Q: What does HSE06 give for the niobium iron antimonide NbFeSb (P6₃mc)?
A: The calculated band gap is 0.00 eV.
In experiments on NbFeSb (F-43m), the band gap is 0.51 eV (at an unstated temperature, from high-temperature transport measurements).

Q: What does r2SCAN give for the thallium sulfide TlS (R3m)?
A: The calculated band gap is 0.26 eV.
Experiment gives TlS (I4/mcm) a band gap of 0.9 eV.

Task: estimate the r2SCAN result for LiMn6Ga4Sn2 (Amm2).
Answer: calculated band gap 0.00 eV

Q: What does r2SCAN+U give for the strontium gadolinium molybdenum oxide SrGdMoO₄ (Cmc2₁)?
A: The calculated band gap is 2.18 eV.

Q: What does r2SCAN give for the Rb-Ag-Au compound Rb₃Ag₂Au₅ (Cmmm)?
A: The calculated band gap is 0.00 eV.

Q: What does r2SCAN give for the sodium lanthanum ruthenium oxide NaLaRu₂O₆ (R32)?
A: The calculated band gap is 0.00 eV.

Q: What does r2SCAN+U give for the cobalt molybdenum chloride CoMoCl₆ (C2)?
A: The calculated band gap is 1.21 eV.

Task: estimate the r2SCAN result for Na₃VO₂F₄ (Pc).
Answer: calculated band gap 3.35 eV

Task: estimate the PBE result for the Ti-Pt compound TiPt (Cmcm).
Answer: calculated band gap 0.00 eV

Q: What does r2SCAN give for the potassium selenide KSe (P6̄2m)?
A: The calculated band gap is 1.07 eV.

Q: What does HSE06 give for the lanthanum palladium iodide La₆PdI₁₀ (P3̄m1)?
A: The calculated band gap is 0.00 eV.

Q: What does r2SCAN give for the potassium iron fluoride KFeF₄ (Cmc2₁)?
A: The calculated band gap is 2.73 eV.

Q: What does HSE06 give for CsCaAlF6 (F-43m)?
A: The calculated band gap is 9.43 eV.

Q: What does HSE06 give for CsNaCd2Te3 (P2221)?
A: The calculated band gap is 1.87 eV.

Task: estimate the r2SCAN result for the Li-Mg-Ir compound LiMgIr (Pnma).
Answer: calculated band gap 0.00 eV

Q: What does r2SCAN give for the titanium iron hydride TiFeH (Pmma) (spin polarisation off)?
A: The calculated band gap is 0.00 eV.

Q: What does HSE06 give for Cs₄TlSbCl₁₂ (P4/mmm)?
A: The calculated band gap is 1.83 eV.

Q: What does evGW0 give for rocksalt AgCl?
A: The calculated band gap is 2.70 eV.
When it is measured, the band gap is 3.3 eV (rock-salt, indirect).

Q: What does DD-r2SCANH with spin-orbit coupling give for Cs2GaAlH4 (Pmma)?
A: The calculated band gap is 1.69 eV.

Task: estimate the r2SCAN+U result for the calcium molybdenum oxide Ca₃MoO₅ (P1).
Answer: calculated band gap 1.58 eV

Q: What does r2SCAN+U give for Cr2V2O7 (P-1)?
A: The calculated band gap is 0.66 eV.

Task: estimate the HSE06 result for PbTiGeO₅ (Aem2).
Answer: calculated band gap 3.69 eV

Q: What does HSE06 give for the barium yttrium aluminum selenide BaYAlSe₄ (P2₁)?
A: The calculated band gap is 2.49 eV.

Q: What does HSE06 give for the sodium manganese oxide NaMnO₂ (I4₁/amd)?
A: The calculated band gap is 3.49 eV.

Q: What does HSE06 with spin-orbit coupling give for the bismuth magnesium telluride Bi₂MgTe₄ (R3̄m)?
A: The calculated band gap is 0.28 eV.

Q: What does HSE06 give for Si₂Te₃ (P3̄1m)?
A: The calculated band gap is 2.10 eV.
In experiments on Si2Te3 (P-31c), the band gap is 2.2 eV.

Q: What does r2SCAN give for the nickel manganese chromium oxide NiMn₂Cr₃O₈ (R3̄m)?
A: The calculated band gap is 0.00 eV.

Task: estimate the HSE06 result for the palladium lead sulfide Pd₃Pb₂S₂ (R3̄m).
Answer: calculated band gap 0.00 eV

Task: estimate the r2SCAN result for UReB3 (P63/mmc).
Answer: calculated band gap 0.00 eV

Task: estimate the PBE result for Li2InIO6 (R3).
Answer: calculated band gap 2.25 eV

Task: estimate the r2SCAN result for K3CrO4 (I-42m).
Answer: calculated band gap 0.47 eV

Q: What does r2SCAN+rVV10 give for KTa2O4F3 (I4/mmm)?
A: The calculated band gap is 2.58 eV.